(100)-oriented orthorhombic bismuth manganite surface, 5.6 Å film | r²SCAN | theoretical band gap: 0.54 eV [expt.: bulk BiMnO3 (monoclinic distorted perovskite, C2/c): band gap = 0.9 eV (powder, soft X-ray emission and absorption)]
InTi5 [Cmmm] | HSE | theoretical band gap: 0.00 eV
(11-20)-oriented AlGaIrCa surface [R3m], 12.8 Å film | LDA | theoretical band gap: 0.00 eV
WTaCN [P-6m2] | HSE | theoretical band gap: 0.00 eV
PtS2 [P63mc] | HSE06+D3(BJ) | theoretical band gap: 1.51 eV [expt.: PtS2 (P-3m1): band gap = 0.95 eV]
BaYZn2Ge2 [P-3m1], (11-20) surface, 4.2 Å film | rev-vdW-DF2 | theoretical band gap: 0.00 eV
TaLaSi3 [P63/mmc] | HSE | theoretical band gap: 0.00 eV
(100)-oriented IrSr2O3 surface [Immm], 7.3 Å film | HSE | theoretical band gap: 0.00 eV
(10-10)-oriented Sn3Rh2IrSc3 surface [P-62m], 19.2 Å film | HSE | theoretical band gap: 0.00 eV
Nb4Co3 [P6/mmm] | HSE | theoretical band gap: 0.00 eV
rubidium calcium chloride (RbCaCl3) [I4/mcm], (100) face, 3.7 Å film | HSE | theoretical band gap: 5.68 eV
Ni4Pd, slab cut parallel to the (110) plane, about 8 Å thick ({210} on the underlying cubic axes), with Fe for the outermost Ni | HSEsol | theoretical band gap: 0.00 eV
(100)-oriented Ag2CaGeSi surface [I4mm], 8.5 Å film | HSE | theoretical band gap: 0.00 eV
GaSc3YN5 [Imm2] | evGW0@PBEsol | theoretical band gap: 1.31 eV
(100)-oriented GaCo3 surface [I4/mmm], 3.6 Å film | r²SCAN | theoretical band gap: 0.00 eV
cesium calcium bromide (CsCaBr3) [Cmcm] | GGA-PBEsol | theoretical band gap: 4.32 eV
RhTi2N [R-3m] | HSE | theoretical band gap: 0.00 eV
Nb5VW4 [P4/mmm], (101) surface, 12.5 Å film | GGA-PBEsol | theoretical band gap: 0.00 eV
LuHCl [R-3m], two-dimensional crystal, 2 layers | HSE06+D3(BJ) | theoretical band gap: 0.00 eV
(110)-oriented CaNaP surface [F-43m], 14.2 Å film | optB88-vdW | theoretical band gap: 1.25 eV
Fe13Si2 [C2/m] | GGA-PBEsol | theoretical band gap: 0.00 eV
TlHg2CsTe2Se2 [C2] | CAM-B3LYP | theoretical band gap: 4.41 eV
MnV2Ti2 [I4/mmm] | HSE | theoretical band gap: 0.00 eV
Hf2S3 [C2/m] | HSE03 | theoretical band gap: 0.00 eV